Simulation summary

HSE06 gives the (100) CdCaBaSb2 surface [Cmc21] (7.1-Å-thick slab) a CBM depth below vacuum of 3.13 eV. PBEsol predicts that Pt4AgCu5 [P4/mmm] has a N(E) within ~0.2 eV of E_F of 0.702 states/eV per atom, an isotropic shear modulus μ (Hill approximation) of 64.06 GPa, a Hill Young's modulus E_H of 173.9 GPa, a C11 of 315.7 GPa, a C12 of 137.3 GPa and a C13 of 181.3 GPa. rVV10 predicts that a neutral Zr vacancy defect in ordered Hf0.5Zr0.5Al2 [F-43m] (calculated in a cell of 24 atoms) has a N(E) within ~0.4 eV of E_F of 0.419 states/eV per atom. mBEEF gives CrSb3SeS7 [R3m] a magnetization M of 0.17 Bohr magnetons per atom. PBEsol gives TaNiSi [Pnma] a N(E) within ~0.4 eV of E_F of 0.562 states/eV per atom. HSE06 predicts that the (001) WYN3 surface [Cmcm] (9.0-Å-thick slab) has a surface formation energy of 1.17 J/m^2. HSE06+D3 gives ordered Si0.25Ge0.75S [C2] a density ρ of 2.966 g/cm^3, an average nearest-neighbor distance ⟨d_NN⟩ of 2.193 Å, an a-axis length of 5.307 Å, a cell length b of 15.14 Å, a lattice parameter c of 5.307 Å and a cell angle beta (conventional cell) of 100.7 °. r2SCAN predicts that the (001) In2RhLa surface [Cmcm] (15.8-Å-thick slab) has an average nearest-neighbor distance ⟨d_NN⟩ of 2.727 Å, a film thickness t from the outermost nuclear positions of 14.99 Å and a smallest interatomic separation of 2.642 Å. PBEsol+D3(BJ)+SOC gives a freestanding sheet of AsSeCl [P3m1] (1-layer slab) a computed minimum direct band gap of 1.876 eV. WC gives a Ba-on-Y substitution in yttrium hexaboride [Pm-3m] (sublattice concentration 1/4) (remark: doubtful: it includes the strain energy of another functional's geometry) a ΔE_sub of -0.12 eV. r2SCAN predicts that Pt7Rh3 [C2/m] has an a-axis length of 14.06 Å, a cell length b of 3.902 Å, a lattice parameter c of 5.511 Å, a density ρ of 18.76 g/cm^3, an average nearest-neighbor distance ⟨d_NN⟩ of 2.737 Å and a cell angle beta (conventional cell) of 101.4 °. r2SCAN gives the (110) Al5Rh4Ru surface [P4/mmm] (6.3-Å-thick slab) an average nearest-neighbor distance ⟨d_NN⟩ of 2.539 Å, a film thickness t from the outermost nuclear positions of 4.272 Å and a smallest interatomic separation of 2.496 Å. r2SCAN gives W4Mo3 [R3m] an a-axis length of 4.472 Å and a lattice parameter c of 19.15 Å. r2SCAN predicts that Ag8Au3 [C2/m] has a N(E) within ~0.4 eV of E_F of 0.251 states/eV per atom. LDA predicts that Sr3PbTe4 [P4/mmm] (remark: doubtful: it includes the strain energy of another functional's geometry) has a ΔH_f of -1.49 eV per atom. r2SCAN predicts that a F-on-O substitution (site 4 of 8) in Ta2AlLaO8 [Cm] (with 12.5% fluorine) (remark: doubtful) has an a-axis length of 14.92 Å. r2SCAN-L predicts that neutral antisite vanadium on the Hf sublattice in Ga2V3HfN2 [P3m1] (calculated in a cell of 32 atoms) has a N(E) within ~0.4 eV of E_F of 0.719 states/eV per atom. r2SCAN predicts that K2H2FeOF5 [C2/c] has a largest local spin magnetic moment μ_spin of 4.148 μB. r2SCAN+D3(BJ) gives the (110) BeGeSb2 surface [I-42d] (4.1-Å-thick slab) a CBM depth below vacuum of 4.47 eV. MS-PBEl gives a Mn-on-Mg substitution in anti-bixbyite magnesium nitride (sublattice concentration 1/24) a computed largest eigenvalue gap in the neighborhood of the Fermi level of 0.920 eV and a computed HOMO-LUMO energy gap ΔE_HL of 0.920 eV. In the lab, undoped Mg3N2 (Ia-3) shows a band gap of 2.8 eV. BLYP+D3 predicts that In3Al2SbAs4 [Cm] (remark: doubtful: it includes the strain energy of another functional's geometry) has a ΔH_f of -0.46 eV per atom. r2SCAN gives a neutral Sc-on-Al antisite in Y3Sc2Al3O12 [Ia-3d] (80-atom cell, from the pure elements) a formation enthalpy of -0.35 eV. PET-OMat-S (machine-learned potential) gives a neutral Se vacancy (site 2 of 6) in a sheet of Pt2SSe3 (36-atom cell, from the pure elements) a formation enthalpy of 1.66 eV. PBEsol predicts that AuLaSrSTe2 [Cmcm] has a minimum optical phonon frequency ω_min at the Γ point (imaginary modes negative) of 29.88 cm-1. LDA predicts that MnCo2Zn [Fm-3m] has a magnetization M of 0.80 Bohr magnetons per atom. PBEsol predicts that the (11-20) BiCa2S surface [R-3m] (6.0-Å-thick slab) has a computed energy gap of 0.00 eV. HSE06 predicts that ordered SrHf0.5Ti0.5O3 [I4/m] has a volume per atom of 12.7 A^3/atom. PBEsol gives BiUTe [P4/nmm] an a-axis length of 4.350 Å and a lattice parameter c of 8.917 Å. When it is measured, a = 4.434, c = 9.157 Å (ZrSiS type). LDA gives a (10-10)-oriented slab of chromium monogermanide (approximately 12 Å thick, with Pb on the outermost Ge sites) (remark: doubtful) an E_vac − E_F of 4.39 eV. mBEEF predicts that the (11-20) Al3CuNi surface [R3m] (6.9-Å-thick slab) (remark: doubtful: it includes the strain energy of another functional's geometry) has a surface formation energy of 1.40 J/m^2. r2SCAN gives the (0001) yttrium fluoride surface [P-3c1] (6.9-Å-thick slab) a surface formation energy of 0.64 J/m^2. r2SCAN predicts that BaPb3V2O8 [Amm2] (remark: doubtful: the run may have ended in a false, metastable or unconverged electronic or spin state) has a N(E) within ~0.4 eV of E_F of 0.271 states/eV per atom and a near-E_F spin polarization of 98.71 %.